First-principles data

DFT-PBE gives Ba2AlNbO6 [No. 123] a lattice constant a of 4.036 Å, a lattice constant c of 8.066 Å, a density of 6.201 g/cm³, a mean distance to the nearest neighbour of 2.147 Å and a mean distance from Nb to its 6 nearest neighbours of 2.006 Å.
DFT-r2SCAN gives Al2BAs3 [No. 156] a lattice constant a of 3.795 Å and a lattice constant c of 19.11 Å.
DFT-r2SCAN predicts that Cd substituting for In in In [Im-3m] (1 in 32) has a lattice constant a of 3.758 Å, a mean distance from the doped site to its 8 nearest neighbours of 3.204 Å and a change in volume per atom of -0.351 %.
rev-vdW-DF2 predicts that GeBiSbTe4 [No. 160] has a lattice constant a of 4.320 Å and a lattice constant c of 41.36 Å.
DFT (LDA) predicts that Ag_Cd (next to 2 Se and 2 Te) in Cd4STe2Se [No. 25] (6.25% Ag) has a lattice constant a of 4.346 Å, a lattice constant b of 8.671 Å, a lattice constant c of 6.149 Å, a mean distance from the doped site to its 4 nearest neighbours of 2.618 Å and a change in volume per atom of -0.864 %.
DFT-PBE predicts that HgZnSSe [R3m] has a lattice constant a of 4.142 Å, a lattice constant c of 20.32 Å, a density of 6.220 g/cm³, a mean distance to the nearest neighbour of 2.445 Å and a shortest distance between two atoms of 2.340 Å.
DFT-PBE predicts that Ge_Ga in GaInAsSb [No. 25] (25% Ge) has a lattice constant a of 4.399 Å, a lattice constant b of 4.411 Å, a lattice constant c of 6.244 Å, a mean distance from the doped site to its 4 nearest neighbours of 2.665 Å and a change in volume per atom of 1.389 %.
DFT-r2SCAN predicts that O_N (next to 3 Hf and 3 Ti) in HfTiVN3 [No. 156] (8.33% O) has a lattice constant a of 3.077 Å, a lattice constant c of 7.324 Å, a mean distance from the doped site to its 6 nearest neighbours of 2.281 Å and a change in volume per atom of 0.516 %.
DFT-PBE predicts that a vanadium dopant on a zinc site (next to 1 Se and 3 Te) in CdZnSeTe [No. 156] (1 in 8) has a lattice constant a of 4.371 Å, a lattice constant c of 14.36 Å, a mean distance from the doped site to its 4 nearest neighbours of 2.644 Å and a change in volume per atom of 0.696 %.
DFT-PBEsol gives tetragonal Mo5Si3 [I4/mcm] a lattice constant a of 9.612 Å and a lattice constant c of 4.870 Å. Experimentally, it has a = 9.648, c = 4.913 Å (W5Si3 type).
DFT-PBE predicts that C substituting for N (next to 1 In, 3 Sc and 2 Y) in YSc2InN4 [I-4m2] (1 in 16) has a lattice constant a of 4.693 Å, a lattice constant c of 9.328 Å, a mean distance from the doped site to its 6 nearest neighbours of 2.348 Å and a change in volume per atom of 0.687 %.
DFT-PBE gives Ca3PCl3 perovskite a lattice constant a of 5.713 Å. Experiment gives it a = 5.683 Å (diffraction).